Calculated properties

We ran PBE+D3(BJ) on a sheet of NbSSe (P63mc) (4 layers) and found that its mean distance to the nearest neighbour is 2.508 Å, its height between the outermost atoms is 21.15 Å and its mean spacing of the layers is 5.965 Å.

We ran PET-OMat-S (machine-learned potential) on Au2CuSn3 (P-31m) and found that its formation energy is -0.15 eV/atom.

When the (11-20) surface of In3P2As (P3m1) (6.3 Å film) is calculated with GGA-PBE, the electron affinity is 4.50 eV.

When Sb_Ge (site 1 of 2) in germanium (Ge) (P43212, tetragonal) (site fraction 1/24) is calculated with GGA-PBE, the calculated gap between filled and empty levels is 0.000 eV.

When TaN (P-62m) is calculated with GGA-PBE, the density of states within about 0.2 eV of the Fermi level is 0.090 states/eV per atom.

We ran GGA-PBEsol on AlGa2In2P5(11-20) (R3m, rhombohedral) (slab thickness = 6.0 Å) and found that its ionization potential is 5.39 eV.

When SnGe (Fmmm) is calculated with GGA-PBE, the formation energy is 0.15 eV/atom.

We ran GGA-PBEsol on C54-titanium disilicide and found that its formation energy is -0.66 eV/atom. When TiSi2 (Fddd) is measured, the formation enthalpy is -42.9 kcal/mol (orthorhombic).

When C substituting for N in willemite-II Si3N4 (I-43d) (1 in 16) is calculated with GGA-PBE, the calculated widest gap near the Fermi level is 2.394 eV and the calculated gap between filled and empty levels is 0.878 eV. Experiment gives undoped Si3N4 (amorphous) a band gap of 5.0 eV (approximate value).

When Sn3SiGe4 (Fmm2, orthorhombic) is calculated with AM05, the density of states within about 0.4 eV of the Fermi level is 0.074 states/eV per atom and the energy of mixing from SnGe and SiGe in the Pmma structure is 21.88 meV/atom.

When the (0001) surface of magnesium phosphide (Mg3P2) (P-3m1, trigonal) (slab thickness = 13.0 Å) is calculated with optB88-vdW, the ionization potential is 3.99 eV.

When CoRuSi2(110) (P4/mmm, tetragonal) (slab thickness = 4.1 Å) is calculated with vdW-DF-cx, the work function is 4.99 eV.

When CsCl-type AuMg(110) (slab thickness = 9.2 Å) is calculated with GGA-PBEsol, the surface energy is 0.98 J/m2.

We ran GGA-PBEsol on Ag_Cr in a sheet of chromium silicon telluride (CrSiTe3) (site fraction 1/6) and found that its work function is 4.92 eV.

When an isolated sheet of B2CTe (P3m1, trigonal) (layer number N = 1) is calculated with rev-vdW-DF2 (remark: doubtful: differences from other cells or methods may come from unequal k-meshes, smearings or other settings), the density of states within about 0.2 eV of the Fermi level is 0.260 states/eV per atom.

When AlGa4P4As (Imm2, orthorhombic) is calculated with PBE+D3(BJ) (remark: doubtful: it includes the strain energy of another functional's geometry), the formation energy is -0.44 eV/atom.

We ran GGA-PBEsol on neutral Sc_Re in ZnReTaSc (F-43m, cubic) (32-site supercell) and found that its mean outward shift of the defect site's first shell of neighbours is 0.099 Å and its largest shift of a host atom is 0.136 Å.

When the (11-20) surface of barium hafnium sulfide (BaHfS3) (P3m1, trigonal) (slab thickness = 4.4 Å) is calculated with PBE0@PBE, the electron affinity is 1.81 eV.

We ran r²SCAN on neutral In_i in Al2GaInSe6 (R3, rhombohedral) (30-site supercell) and found that its largest shift of a host atom is 0.550 Å.

We ran GGA-PBE on ScLaSi (I4/mmm, tetragonal) and found that its volume is 25.3 Å³/atom.

When niobium dioxide (NbO2) (P63/mmc, hexagonal) is calculated with LDA (VWN), the density of states within about 0.2 eV of the Fermi level is 0.691 states/eV per atom.

We ran LDA on P_Si (site 1 of 15) in GeSi15 (P3m1, trigonal) (site fraction 1/45) (remark: doubtful) and found that its net spin moment of the cell is 0.006 μB and its largest spin moment on one atom is 0.000 μB.

We ran LDA on Al5In(010) (C2/m, monoclinic) (slab thickness = 13.6 Å) (remark: doubtful) and found that its density of states within about 0.2 eV of the Fermi level is 0.481 states/eV per atom.

When Pb_Na (site 2 of 3) in TaNa2O3 (C2/m, monoclinic) (site fraction 1/12) is calculated with r²SCAN, the net spin moment of the cell is 0.999 μB and the largest spin moment on one atom is 0.144 μB.

When the (0001) surface of TiGe (P63/mmc) (7.6 Å film) is calculated with LDA, the ionization potential is 4.65 eV.

When Sb4Se3STe2 (Pm) is calculated with r2SCAN+rVV10, the volume is 28.8 Å³/atom.

We ran SevenNet-l3i5 (machine-learned potential) on S_N (next to 1 Al and 5 Sc) in AlSc3N4 (Cmmm, orthorhombic) (site fraction 1/16) and found that its substitution energy is 1.18 eV.

When a neutral N vacancy (next to 3 Al and 3 Ga) in GaAl2N3 (P-3m1) (24-atom cell) is calculated with GGA-PBEsol, the calculated widest gap near the Fermi level is 1.351 eV and the calculated gap between filled and empty levels is 0.000 eV. In experiments on GaAl2N3 (alloy, P63mc), the band gap is 4.87 eV (film, optical transmittance and reflectance).

We ran GGA-PBEsol on In2AlGa3N6(10-10) (P31m, trigonal) (slab thickness = 9.9 Å) and found that its mean distance to the nearest neighbour is 1.928 Å, its distance between the film's outermost nuclei is 8.147 Å and its shortest distance between two atoms is 1.844 Å.

We ran RPBE on AlGa3As2N2 (Pm, monoclinic) and found that its density of states within about 0.4 eV of the Fermi level is 0.060 states/eV per atom.

When zinc-blende gadolinium monoxide is calculated with r²SCAN (remark: not the ground state; doubtful), the density of states within about 0.2 eV of the Fermi level is 0.251 states/eV per atom and the spin polarisation near the Fermi level is 63.89 %.

We ran GGA-PBEsol on Al3CuCoRu(010) (Amm2, orthorhombic) (slab thickness = 6.2 Å) and found that its work function is 4.86 eV.